First-principles data

The (331) surface of ThSe<sub>2</sub> (thorium diselenide) (space group Fm-3m) was studied in r2SCAN+rVV10, where its surface energy equals 0.67 J/m2.
Within DFT-r2SCAN, CdCaSi (space group P6<sub>3</sub>/mmc) is found to have a volume of 23.4 Å³/atom.
Dy2Ni3B6 (space group Cmmm) was studied in DFT-r2SCAN, where its density equals 8.19 g/cm³, its energy above competing phases equals 4 meV/atom and its states at Fermi level equals 0.32 per eV per atom.
Within PBEsol Born-Oppenheimer dynamics, the In PKA in InAs (ε = −2.5%) is found to have a displacement threshold of 8.39 eV.
Within DFT-r2SCAN, Ir<sub>2</sub>P (diiridium phosphide) (space group Fm-3m) is found to have a formation energy of -0.47 eV/atom.
Within DFT-r2SCAN, rutile chromium dioxide is found to have a bulk modulus of 255 GPa. In experiments on it, the bulk modulus is 235 GPa (powder, high-pressure X-ray diffraction).
Within r2SCAN+rVV10, against HSE06's band edges, H at an interstitial site in Hf<sub>6</sub>CCl<sub>12</sub> (space group R-3) is found to have a defect's donor level, below the conduction-band bottom of 1.11 eV, an interstitial hydrogen's acceptor level above the valence-band top of 0.32 eV and a defect's deepest level, from the nearer band edge of 0.32 eV.
Within r2SCAN+rVV10, the (10-10) surface of 2H-copper gallium oxide (space group P6<sub>3</sub>/mmc) is found to have a semilocal ionisation energy of 5.30 eV and a semilocal electron affinity of 3.96 eV.
Re4Ga5Si3 (space group P4mm) was studied in DFT-r2SCAN, where its magnetic moment equals 0.00 μB/atom.
Within DFT-r2SCAN, La<sub>2</sub>KH<sub>2</sub>S<sub>2</sub> (space group R-3m) is found to have a formation energy of -1.55 eV/atom.
Within r2SCAN+rVV10, GaZnAsI (space group P-3m1) is found to have a volume of 27.1 Å³/atom.
Within DFT-r2SCAN, the (110) surface of SnAuLi<sub>2</sub> (space group F-43m) is found to have a surface energy of 0.75 J/m2.
Within r2SCAN+rVV10, SiO<sub>2</sub> (silica) (space group C2/m) is found to have a density of 1.90 g/cm³, an energy above competing phases of 46 meV/atom and a cohesive energy of 6.51 eV/atom. In the lab, SiO2 (amorphous, fused quartz glass) shows a density of 2.2 g/cm³ (293 K). In the lab, SiO2 (α-quartz, P3121) shows a cohesive energy of 1857 kJ/mol (298 K, atomisation enthalpy at 25 °C).
Within DFT-r2SCAN, HgPbF<sub>6</sub> (space group R-3) is found to have a density of 6.77 g/cm³, an energy above competing phases of -11 meV/atom and a cohesive energy of 2.97 eV/atom.
Within r2SCAN+rVV10, chalcopyrite zinc tin phosphide (space group I-42d) is found to have a density of 4.56 g/cm³, an energy above competing phases of -31 meV/atom and a cohesive energy of 3.32 eV/atom. As measured, it has a density of 4.52 g/cm³ (chalcopyrite, 298 K, X-ray).
NaPaO3 (space group Pnma) was studied in DFT-HSE06, where its calculated least direct gap equals 5.10 eV.
ZnBa<sub>2</sub>As<sub>2</sub> (space group Ibam) was studied in r2SCAN+rVV10, where its volume equals 30.2 Å³/atom. Experiment gives it a volume of 30.14 Å³/atom (200 K, diffraction).
+0.6%-strained Si containing 1×10¹⁶ Al atoms/cm³ was studied in VASP (PBEsol) (remark: the next with an even envelope), where its splitting to the next level equals 28.7 meV.
Within our DFT code (r2SCAN), TiN/1.8 nm HfO<sub>2</sub>/0.7 nm SiO<sub>2</sub> (cap plane: 1 Al + 1 Zr, O-plane vacancies: 3, contact-plane vacancies: 4) is found to have a threshold voltage of 0.0782 V, a log10 of the gate leakage of -2.92 A/cm² and an effective work function of 4.28 eV.
Cd MOF-74 with Mg on 1 of six sites and H on its rings was studied in r2SCAN-D4, where its binding of PH3 equals 72.2 kJ/mol, its binding of CO2 equals 46.5 kJ/mol and its largest sphere that passes equals 11 Å.
Within DFT-r2SCAN, CsPbBiF6 (space group P21/m) is found to have a magnetic moment of 0.00 μB/atom.
The (101) surface of RhHg2 (space group P4/mmm) was studied in DFT-PBE, where its surface energy equals 0.87 J/m2.
Within r2SCAN+rVV10, TlOCl (thallium oxychloride) (space group Aem2) is found to have a density of 6.24 g/cm³, an energy above competing phases of 86 meV/atom and a cohesive energy of 2.97 eV/atom.
Within DFT-r2SCAN, AlInO<sub>3</sub> (space group P6<sub>3</sub>/mmc) is found to have a magnetic moment of 0.00 μB/atom.